Computed values

compound; space group; case; method; remark; calculated energy gap [eV]; measured
AlBN2; P-6m2; -; rev-vdW-DF2; -; 2.34; -
2H-WSe2; P63/mmc; -; GW (G0W0@LDA); doubtful; 0.96; band gap 1.2 eV (n-type)
orthorhombic GaIn2P3; Cmc21, No. 36; -; PBE0@PBE; -; 2.23; -
rocksalt rubidium chloride; Fm-3m, No. 225; -; HSE06+D4; -; 6.12; band gap 8.5 eV
trigonal Ca3P2As4Cl4; P3m1, No. 156; -; optB88-vdW; -; 0.00; -
ScInN2; P4/mmm; -2% uniaxial strain along [110]; GGA-PBE; -; 0.68; -
monoclinic NiPd2TiSi4; Pm, No. 6; -; r2SCAN meta-GGA; -; 0.00; -
triclinic AsNbO4; P-1, No. 2; -; HSE06@PBE; -; 3.83; -
CaZrO3; I4/mcm; -; HSE06@PBE; -; 5.66; -
hcp iridium; -; -2% biaxial strain in the (0001) plane; GGA-PBEsol; -; 0.00; unstrained Ir (fcc, Fm-3m): band gap 0 eV (a metal, no gap)
orthorhombic GaIn2PAs2; Imm2, No. 44; -; DFT-LDA; -; 0.00; -
rhombohedral BeCdSSe; R3m, No. 160; -; r2SCAN meta-GGA; -; 1.64; -
double perovskite AlSr2SbO6; -; at 5 GPa; HSE06@PBE; -; 3.96; -
trigonal ordered Ga0.5Al0.5Sb; P3m1, No. 156; -; PBE0; -; 1.26; -
GaAlN2; P3m1; P3m1 order with 25% unlike pairs; optB86b-vdW; -; 2.79; -
cubic NbAlPbLaO6; F-43m, No. 216; -4.5% biaxial strain in the (001) plane, other dimensions held; r2SCAN meta-GGA; -; 0.00; -
rhombohedral MoTi; R-3m, No. 166; -; GGA-PBEsol; -; 0.00; -
wurtzite beryllium sulfide; P63mc, No. 186; -; GGA-PBE; -; 3.71; BeS (F-43m): band gap 5.5 eV
monoclinic Nb2TaHfN4; P2/m, No. 10; at 10 GPa; revPBE; -; 0.00; -
tetragonal sodium alanate; -; -4.5% biaxial strain in the (001) plane; HSE06@PBE; -; 5.54; -
tetragonal ordered PbZr0.5Ti0.5O3; I4mm, No. 107; -; vdW-DF-cx; -; 2.30; -
tetragonal ordered Hf0.5Zr0.5O2; P-4m2, No. 115; -; GW (G0W0@PBE); -; 5.89; -
ordered ZrSSe0.5Te0.5; -; isolated sheet; r2SCAN meta-GGA; -; 0.22; -
molybdenum diselenide; -; isolated sheet; HSE03; -; 1.74; -
tetragonal magnesium zirconate; I4/mcm, No. 140; -; HSE06@PBE; -; 3.55; -
trigonal NiMnFe2; P3m1, No. 156; -; GGA-PBE; -; 0.00; -
Cd6S5Se; P3m1; -; GLLB-SC; -; 1.91; -
In5Cl9; R-3c; at 1.5 GPa; GGA-PBEsol; -; 2.46; -
monoclinic yttrium niobate; P21, No. 4; -3% biaxial strain in the (001) plane, other dimensions held; HSE06@PBE; -; 4.52; unstrained YNbO4 (monoclinic fergusonite, C2/c): band gap 4.55 eV (powder, UV-vis diffuse reflectance)
W2Se3Te; C2/m; -; HSEsol; -; 1.27; -
tetragonal AlSnAsSe; P4/mmm, No. 123; -; DFT-LDA; -; 0.00; -
rhombohedral ordered Ge0.2Si0.8; R3m, No. 160; +1% biaxial strain in the (10-10) plane; GGA-PBEsol; -; 0.29; Ge0.2Si0.8 (alloy, amorphous): optical gap 1.62 eV (film, hydrogenated (a-Si1-xGex:H), glow discharge)